Benchmark for K2GaB5O10·4H2O (C2221)

Volume: calculated: r2SCAN 10.9 Å³/atom | lab: 11.22 Å³/atom (291 K, diffraction)